Simulation summary

PBE predicts that Sn3P4 [No. 176] has an elastic tensor component C44 of 13.23 GPa.
PBEsol predicts that hcp silver [No. 194] (-1.2% (10-10) biaxial strain) has a D(E) averaged from about 0.2 eV below to about 0.2 eV above EF of 0.285 states/eV per atom, an average electron speed at the Fermi level of 12.97 10⁵ m/s, an energy relative to the unstrained structure of 2.585 meV/atom and a half-trace of the in-plane stress tensor (compression negative) of -2.081 GPa.
PET-MAD-S 1.6 (machine-learned potential) gives Zn2GeSiN4 [Pc] (remark: without LO-TO splitting) a highest Γ-point phonon frequency of 861 cm-1.
PBE gives LiC [No. 225] an atomic volume of 10 Å3/atom. Experimentally, LiC (Immm) has a volume of 11.99 Å³/atom (diffraction).
PBE predicts that Fe5CoB6 [No. 38] (+2.4% (100) biaxial strain) has an atomic volume of 8 Å3/atom.
HSE06 gives Sc4GeO8 [C2/m] a theoretical band-gap energy of 5.1 eV.
PBEsol gives cubic perovskite rubidium zinc fluoride (strained +2.25% in shear between [110] and [001]) an energy relative to the unstrained structure of 0.838 meV/atom and a shearing stress of 0.859 GPa.
r2SCAN+D3(BJ) gives molybdenum dioxide [No. 141] a D(E) averaged from about 0.2 eV below to about 0.2 eV above EF of 0.309 states/eV per atom, a spin polarization P close to the Fermi level of 95.14 %, a highest spin magnetic moment among all atomic sites of 1.849 Bohr magnetons and an energy difference ΔE with respect to the Fd-3m phase of -234.2 meV/atom.
optB88-vdW predicts that Ag2PbGeSe4 [No. 40] (remark: doubtful: it includes the strain energy of another functional's geometry) has an E_form of -0.3 eV atom⁻¹.
r2SCAN gives ordered CrW0.5Mo0.5N2 [No. 156] (-3% (0001) biaxial strain) a D(E) averaged from about 0.2 eV below to about 0.2 eV above EF of 0.480 states/eV per atom.
PBEsol gives lithium thiogallate [No. 164] an atomic volume of 16 Å3/atom. In experiments on LiGaS2 (Pna21), the volume is 19.90 Å³/atom (diffraction).
r2SCAN predicts that KMgSb [P4/nmm] has an effective mass of electrons of 0.29 m_0.
PBE+U predicts that Pb2CaFeO4 [No. 47] has a D(E) averaged from about 0.2 eV below to about 0.2 eV above EF of 0.070 states/eV per atom, a spin polarization P close to the Fermi level of 40.86 % and a highest spin magnetic moment among all atomic sites of 3.562 Bohr magnetons.
optB88-vdW gives PtNi3 [P2/m] (remark: doubtful: it includes the strain energy of another functional's geometry) an E_form of 0.1 eV atom⁻¹.
PET-OMat-S (machine-learned potential) gives rock-salt TiN [Fm-3m] (-2% uniaxial strain along [001]) an energy relative to the unstrained structure of 6.095 meV/atom and a uniaxial stress σ (positive in tension) of -10.50 GPa.
BLYP gives cubic perovskite lanthanum aluminate a theoretical band-gap energy of 3.7 eV. As measured, LaAlO3 (perovskite, R-3c) has a band gap of 5.6 eV.
PBEsol predicts that YTlBr4 [Cmmm] (+1.5% uniaxial strain along [001]) has a ⟨ε∞⟩ of 3.840.
PW91 predicts that Nb2O5 [Cmmm] (+1.6% uniaxial strain along [100]) (remark: doubtful: it includes the strain energy of another functional's geometry) has an energy relative to the unstrained structure of -2.595 meV/atom.
PBE+D3(BJ) gives bismuth sulfide [No. 166] (-1% strain applied along the [11-20] axis) an energy relative to the unstrained structure of 0.625 meV/atom and a uniaxial stress σ (positive in tension) of -0.725 GPa.
PBE predicts that B2 MgAu [Pm-3m] has an atomic volume of 18 Å3/atom. When MgAu (Pm-3m) is measured, the volume is 17.48 Å³/atom (diffraction).
SevenNet-l3i5 (machine-learned potential) predicts that ordered SnS0.25Se0.375Te0.375 [No. 25] has a lowest zone-center optical phonon frequency (negative if imaginary) of -84.97 cm-1.
HSE06 gives SrPbAsI [No. 25] (at 1.5 gigapascals) a theoretical band-gap energy of 0.7 eV.
PET-OMat-S+D3(BJ) (machine-learned potential) predicts that SnHfS4 [No. 156] has an atomic volume of 22 Å3/atom.
PBE0 predicts that Ge3N4 [P31c] (+1.5% biaxial strain in the (0001) plane) has a theoretical minimum vertical band gap of 4.325 eV.
PBE+D3(BJ) predicts that InSbNP [P3m1] (+2% biaxial strain in the (0001) plane, other dimensions held) has an average distance from each atom to its closest neighbor of 2.365 Å, a min. P–1NN distance of 2.582 Å and a longest P–X distance (X = first-shell neighbor) of 2.582 Å.
PBE gives Pb5STe4 [I4/mmm] (+3% uniaxial strain along [100], other dimensions held) an average distance from each atom to its closest neighbor of 3.151 Å, a min. S–1NN distance of 2.974 Å and a longest S–X distance (X = first-shell neighbor) of 3.287 Å.
PBE gives HfSiC2 [No. 186] an effective mass of electrons of 0.31 m_0.
TPSS predicts that a 2D sheet of CdInAlS4 (remark: doubtful) has a conduction band minimum below the vacuum level of 4.2 eV.
PET-OMat-S+D3(BJ) (machine-learned potential) predicts that CaH2 [Fm-3m] has an atomic volume of 13 Å3/atom. Experiment gives CaH2 (Pnma) a volume of 12.25 Å³/atom (150 K, diffraction).
HSE06@PBE gives HfMoO5 [No. 5] a theoretical band-gap energy of 3.7 eV.
PBE gives t-hafnium oxide (at 2 gigapascals) a unit cell dimension a of 3.596 Å, a unit-cell parameter c of 5.200 Å and a crystal density of 10.40 g/cm³. In experiments on HfO2 (tetragonal, P42/nmc) at ambient pressure, the density is 10 g/cm³.
PBE gives ordered In0.5Ga0.5P0.5Sb0.5 [No. 25] ((001) plane strained biaxially by -2.4%, remaining dimensions unchanged) (remark: without LO-TO splitting) a highest Γ-point phonon frequency of 307 cm-1.